Compound & Space group & System & observed & Functional & Calculated band-gap energy [eV] \\
\hline
Pd$_{13}$Cu$_{19}$ & Fm$\bar{3}$m, no. 225 & - & - & r²SCAN & 0.00 \\
Co$_2$TaGe & P6$_3$/mmc, no. 194 & - & - & r²SCAN & 0.00 \\
Li3Mo4O5N3 & C2/m & - & - & r2SCANh & 1.19 \\
Al$_4$GeO$_8$ & P2$_1$/c, no. 14 & - & - & HSE06 & 5.86 \\
Ca$_2$C & P4$_2$/mnm, no. 136 & - & - & r2SCAN+rVV10 & 0.00 \\
6H-BaTcO$_3$ & - & - & - & HSE06 & 2.90 \\
Mg$_3$BN$_3$ (magnesium boron nitride) & P6$_3$/mmc, no. 194 & - & - & HSE06 & 2.53 \\
rutile hafnia & P4$_2$/mnm, no. 136 & - & HfO2 (monoclinic, P21/c): band gap = 5.7 eV & r2SCAN+rVV10 & 4.53 \\
HfTaMoSe$_6$ & Pm, no. 6 & - & - & r2SCAN+rVV10 & 0.00 \\
Sr2GeO4 & P21/c & - & - & HSE06 & 5.52 \\
Ni$_4$VO$_4$(BO$_3$) & P2/m, no. 10 & - & - & HSE06 & 1.44 \\
Fr$_2$PtSb$_2$ & Cmcm, no. 63 & - & - & r2SCAN+rVV10 & 0.92 \\
GeV$_3$OS$_4$ & P2/m, no. 10 & - & - & r2SCAN+rVV10 & 0.00 \\
La$_5$Ni$_2$As & C2/m, no. 12 & no spin & - & r²SCAN & 0.00 \\
SrIn2GeO6 & Fdd2 & - & - & r²SCAN & 2.53 \\
Cu$_3$VO$_4$ (copper(I) vanadate) & I$\bar{4}$2m, no. 121 & - & optical gap = 1.17 eV (roughly, at an unstated temperature, by diffuse reflectance, on a powder) & DD-r2SCANH with spin-orbit coupling & 1.30 \\
CuSiO$_3$ (copper metasilicate) & P2$_1$/m, no. 11 & - & CuSiO3 (dehydrated dioptase, R-3): band gap = 3.52 eV (powder, 300 K, UV-VIS reflectance) & r2SCAN+U & 2.25 \\
Rb$_3$TaS$_6$ & P2$_1$, no. 4 & - & - & HSE06 & 0.00 \\
spinel Y$_2$MgS$_4$ & - & - & Y2MgS4 (phase not stated): band gap = 2.38 eV (monoclinic) & DD-RSH-CAM with spin-orbit coupling & 3.41 \\
Cd$_3$BeCr$_8$S$_{16}$ & P6$_3$mc, no. 186 & - & - & HSE06 & 1.86 \\
CuCoB2O5 & P-1 & - & - & r2SCAN+U & 1.51 \\
Li$_2$TiF$_6$ (lithium hexafluorotitanate) & P$\bar{3}$1c, no. 163 & - & - & HSE06 & 7.12 \\
Sb$_2$Po$_2$Te & R$\bar{3}$m, no. 166 & - & - & r2SCAN+rVV10 & 0.00 \\
BaFe$_2$TiO$_6$ & C2/m, no. 12 & - & - & r2SCAN+U & 2.53 \\
CaB$_2$O$_4$ (calcium metaborate) & Pccn, no. 56 & - & - & r²SCAN & 5.29 \\
Zn$_3$Sn$_3$P$_4$ & P$\bar{4}$m2, no. 115 & - & - & r2SCAN+rVV10 & 0.00 \\
Cu$_2$Fe$_2$Se$_3$Te & C2 & - & - & r²SCAN & 0.35 \\
Ca2Y3Co5C5 & Pmmm & - & - & r²SCAN & 0.00 \\
NaMgAlIrO$_6$ & C2, no. 5 & - & - & HSE06 & 1.94 \\
BaTa$_2$Se$_2$S$_2$ & Pmm2, no. 25 & - & - & r2SCAN+rVV10 & 0.60 \\
BiSb2Se5 & C2/m & - & - & r2SCAN+rVV10 & 0.46 \\
BaHfSe$_3$ & Pnma, no. 62 & start: r²SCAN & - & GW (G₀W₀@r2SCAN) & 1.52 \\